monoclinic BiBeF5 (No. 15) | r2SCAN shifted to the HSE06 gap | n_b(589 nm): 1.53 | n(589 nm) at 31° from the a axis: 1.54 | refractive index at 589 nm at 59° to the c axis: 1.61
tetragonal SrAg2Ga2 (No. 129) | r²SCAN | mean net atomic charge of Sr from Bader analysis: 1.41 e | mean net atomic charge of Ag from Bader analysis: -0.64 e | mean net atomic charge of Ga from Bader analysis: -0.06 e
orthorhombic TmRuGe (No. 62) | r²SCAN | interband part of Im ε(ω) at a photon energy of 3 eV: 14 | interband part of Im ε(ω) at a photon energy of 5 eV: 8.9
BaAgInGe2 (I-4m2) | r²SCAN | V_zz(In): -8.20 ×10²¹ V/m² | η_Q(In): 0.00 | absolute value of eQV_zz/h at the indium nucleus: 153 MHz | highest ν_NQR(In): 25.5 MHz | V_zz(Ge): -8.37 ×10²¹ V/m² | η_Q(Ge): 0.51
orthorhombic TaGa (No. 63) | r²SCAN | interband part of Im ε(ω) at a photon energy of 3 eV: 14 | interband part of Im ε(ω) at a photon energy of 5 eV: 13
hexagonal Pd6Sn2Sb (No. 189) | r²SCAN | V_zz(Sn): 16.0 ×10²¹ V/m² | η_Q(Sn): 0.00 | V_zz(Sb): 11.3 ×10²¹ V/m² | η_Q(Sb): 0.00 | absolute value of eQV_zz/h at the antimony nucleus: 148 MHz | highest ν_NQR(Sb): 44.5 MHz
Eu2TiO5 (Pnma) | r²SCAN | average electron effective mass: 29.00 m0
orthorhombic MgAlGe (No. 62) | r²SCAN | 450 nm reflectance: 65 % | 550 nm reflectance: 59 % | 633 nm reflectance: 56 % | 650 nm reflectance: 57 %
orthorhombic La2Zn3Sn6 (No. 63) | r²SCAN | DOS(E_F) (with SOC): 0.22 per eV per atom
Mn6Ga2C (P4/mmm) | r²SCAN | ε_1 at 633 nm: 4.6 | Im(ε) at 633 nm: 18
tetragonal Pd7AuTe2 (No. 139) | r²SCAN | Pd–Te nearest-neighbor distance: 2.65 angstrom | Pd–Au nearest-neighbor distance: 2.83 angstrom | NN Pd–Pd separation: 2.83 angstrom
Co(VO)2(PO4)2 (P21/c) | r2SCAN+U shifted to the HSE06 gap | long-wavelength refractive index: 1.91 | high-frequency dielectric constant: 3.64 | index of refraction at 589 nm: 1.96 | Δn(λ → ∞): 0.231 | double refraction for 589 nm light: 0.263 | Abbe's number: 26
orthorhombic CuPdSbS3 (No. 19) | r²SCAN | electron effective mass along the a axis: 0.77 m0 | m_e* along c: 0.86 m0 | conduction-band effective mass along b: 0.89 m0
monoclinic Ni2IrCu2Zn2 (No. 12) | r²SCAN | ΔH_f: -0.1 eV per atom
cubic ordered Hf0.25Ti0.75N (No. 221) | r²SCAN | CIE 1976 lightness: 89 | CIE a*: -7 | colour coordinate b*: 52 | chroma C*: 52
orthorhombic YSc2S4 (No. 63) | r²SCAN | spectral width of the hyperbolic regime: 0.29 eV | mean ε2 over 800–2500 nm (interband only, no Drude term): 8.1
cascandite (CaScSi3O8(OH)) | r²SCAN | mean atomic volume: 12 Å³ per atom
orthorhombic Sm11Ni4In9 (No. 65) | r²SCAN | In 5p PDOS per atom integrated over occupied states: 2.2 | normalized first moment of the occupied In 5p projected density of states about E_F: -1.99 eV
monoclinic CrSnS2 (No. 12) | r²SCAN | V_zz(S): 4.04 ×10²¹ V/m² | η_Q(S): 0.05 | absolute value of eQV_zz/h at the sulfur nucleus: 6.78 MHz | highest ν_NQR(S): 3.39 MHz
tetragonal Y3Cu2B2N3 (No. 139) | r²SCAN | Y 4d PDOS per atom integrated over occupied states: 1.6 | normalized first moment of the occupied Y 4d projected density of states about E_F: -3.45 eV | Cu 3d PDOS per atom integrated over occupied states: 9.6 | normalized first moment of the occupied Cu 3d projected density of states about E_F: -3.77 eV | B 2p PDOS per atom integrated over occupied states: 2.4 | normalized first moment of the occupied B 2p projected density of states about E_F: -4.46 eV
monoclinic Cu2CdGeSe2S2 (No. 5) | r²SCAN | Cu 3d PDOS per atom integrated over occupied states: 9.8 | occupied Cu 3d band centre relative to the VBM: -1.87 eV | Cd 4d PDOS per atom integrated over occupied states: 10 | occupied Cd 4d band centre relative to the VBM: -8.99 eV | Ge 4s PDOS per atom integrated over occupied states: 1.3 | occupied Ge 4s band centre relative to the VBM: -10.48 eV
rhombohedral Sr3Pt2 (No. 148) | r²SCAN | interstitial electron count per f.u.: 0.04
InCrF4 (C2/m) | r2SCAN+U+rVV10 | m_e* along c: 5.1 m0 | conduction-band effective mass along b: 5.5 m0 | electron effective mass perpendicular to the bc plane: 39 m0
tetragonal Sc2CuAuC (No. 123) | r²SCAN | ρλ along the worst axis: 11.7 ×10⁻¹⁶ Ω m²
NaIn(SeO4)2 (C2/m) | r²SCAN | O 2p PDOS per atom integrated over occupied states: 4.9 | occupied O 2p band centre relative to the VBM: -2.27 eV
monoclinic Ac4PdO7 (No. 12) | r²SCAN | theoretical SOC-corrected minimum direct gap: 0.90 eV
orthorhombic IrPtB (No. 43) | r²SCAN | 450 nm reflectance: 50 % | 550 nm reflectance: 50 % | 633 nm reflectance: 53 % | 650 nm reflectance: 54 %
Zr4VZn3 (P4/mmm) | r²SCAN (remark: metallic, and in good metals electrons carry most of the heat) | K/G: 2.29 | longitudinal sound velocity v_L: 5.10 km/s | shear wave velocity: 2.68 km/s | mean sound velocity v_m: 3.00 km/s | θ_Debye: 337 K | amorphous limit of the lattice thermal conductivity: 0.83 W m⁻¹ K⁻¹
hexagonal BaF2 (No. 194) | r2SCAN with spin–orbit coupling | E_g (r2SCAN+SOC): 6.65 eV; vs experimental value: BaF2 (Fm-3m): band gap = 10.6 eV (probably a direct gap, at 298 K, by two-photon absorption)
tetragonal La4ThP5 (No. 87) | r2SCAN+rVV10 | P 3p PDOS per atom integrated over occupied states: 3.8 | normalized first moment of the occupied P 3p projected density of states about E_F: -2.37 eV
tetragonal VNi9Sn2 (No. 123) | r²SCAN | mean Bader atomic volume of vanadium: 9.2 Å^3 | mean Bader atomic volume of nickel: 11.7 Å^3 | mean Bader atomic volume of tin: 14.8 Å^3
triclinic C21H14BrFO2S (No. 2) | r2SCAN+rVV10 | average electron effective mass: 28.00 m0